Within DFT (r2SCAN), TaNb2N3 (Cm) (-2.4% biaxial strain in the (001) plane) is found to have a mean atomic volume of 10.5 Å³ per atom.
In3AsSb2 (I-4m2) was studied in DFT (PBEsol), where its mean atomic volume equals 32.4 Å³ per atom.
WPCl (P-6m2) was studied in PBE+D3(BJ), where its mean atomic volume equals 16.9 Å³ per atom.
LiNbO3 (R3m) was studied in DFT (PBE), where its mean atomic volume equals 12.7 Å³ per atom. As measured, LiNbO3 (R3c) has a volume of 10.63 Å³/atom (293 K, diffraction).
VGeSi (F222) was studied in DFT (r2SCAN), where its mean atomic volume equals 13.5 Å³ per atom.
Within DFT (PBEsol), InGa3P4 (R3m) (-3% biaxial strain in the (0001) plane) is found to have a mean atomic volume of 20.4 Å³ per atom.
Within DFT (r2SCAN), HfZr5N6 (P-6m2) (+1% biaxial strain in the (10-10) plane) is found to have a mean atomic volume of 12.2 Å³ per atom.
TaNbO4 (P2_1/c) was studied in DFT (PBE), where its mean atomic volume equals 12.0 Å³ per atom.
Within DFT (PBEsol), GeSO3 (P2_1/m) is found to have a mean atomic volume of 15.1 Å³ per atom.
Cu2InGaSe4 (I-4) (-1.5% biaxial strain in the (100) plane) was studied in DFT (PBE), where its mean atomic volume equals 24.5 Å³ per atom.
SmNi3Si2 (P6/mmm) was studied in DFT (PBE), where its mean atomic volume equals 14.3 Å³ per atom.
SrY2CoO5 (Immm) (spins alternating (110) planes) was studied in DFT (PBEsol), where its mean atomic volume equals 13.0 Å³ per atom.
NbWS2Se2 (P-6m2) was studied in PBE+D3(BJ), where its mean atomic volume equals 19.2 Å³ per atom.
Within MACE-MPA-0 (machine-learned potential), rutile NiF2 (P42/mnm) (-1.6% biaxial strain in the (001) plane) is found to have a mean atomic volume of 11.1 Å³ per atom. Experiment gives unstrained NiF2 (P42/mnm) a volume of 11.11 Å³/atom (diffraction).
SnZn2Te3 (P3m1) (at 2 GPa) was studied in PET-MAD-S 1.6 (machine-learned potential), where its mean atomic volume equals 31.5 Å³ per atom.
Within DFT-LDA, zinc-blende CdTe (F-43m) is found to have a mean atomic volume of 32.6 Å³ per atom. In the lab, it shows a volume of 34.01 Å³/atom (diffraction).
Within rigid-ion Morse (force field), MgZn4O5 (P3m1) (P3m1 order with 20% unlike pairs) is found to have a mean atomic volume of 11.7 Å³ per atom.
TiVGa5 (Pmc2_1) (+2% biaxial strain in the (010) plane) was studied in DFT (r2SCAN), where its mean atomic volume equals 16.2 Å³ per atom.
MgY2O4 (I4/mmm) was studied in DFT (PBEsol), where its mean atomic volume equals 11.8 Å³ per atom.
BSbO4 (I-4) was studied in rSCAN, where its mean atomic volume equals 13.1 Å³ per atom.
Sr3MnIrO6 (R-3c) was studied in PBE+U, where its mean atomic volume equals 14.2 Å³ per atom.
PbSi3C4 (P3m1) was studied in PET-OMAD-S (machine-learned potential), where its mean atomic volume equals 12.1 Å³ per atom.
cubic CsPbF3 (Pm-3m) (-2% biaxial strain in the (001) plane) was studied in DFT (r2SCAN), where its mean atomic volume equals 21.5 Å³ per atom. As measured, unstrained CsPbF3 (Pm-3m) has a volume of 21.77 Å³/atom (diffraction).
Within DFT (PBE), Pb4S3Se (Cmmm) is found to have a mean atomic volume of 27.7 Å³ per atom.
CuSbCl2I2 (P3m1) (at 3 GPa) was studied in PBE+D4, where its mean atomic volume equals 25.9 Å³ per atom.
ZnSiO3 (Ibam) (-1.5% biaxial strain in the (001) plane) was studied in PET-OMAD-S (machine-learned potential), where its mean atomic volume equals 13.5 Å³ per atom. As measured, unstrained ZnSiO3 (C2/c) has a volume of 11.05 Å³/atom (diffraction).
CaMg3H8 (Immm) (at 4.5 GPa) was studied in PBE+D3(BJ), where its mean atomic volume equals 10.2 Å³ per atom.
Within DFT (PBEsol), MnHgSeTe (P3m1) (remark: not the ground state) is found to have a mean atomic volume of 29.6 Å³ per atom.
Within DFT (PBEsol), In2GaN3 (Cm) (-1% biaxial strain in the (010) plane) is found to have a mean atomic volume of 13.9 Å³ per atom.
Within PET-OMat-S (machine-learned potential), In2PbP2 (Cmcm) is found to have a mean atomic volume of 25.8 Å³ per atom.
Y3In5N8 (Cmm2) (-2.4% biaxial strain in the (001) plane) was studied in DFT-LDA, where its mean atomic volume equals 12.5 Å³ per atom.
Within MACE-MPA-0 (machine-learned potential), Pb3ZrTi2O9 (P4mm) is found to have a mean atomic volume of 14.7 Å³ per atom.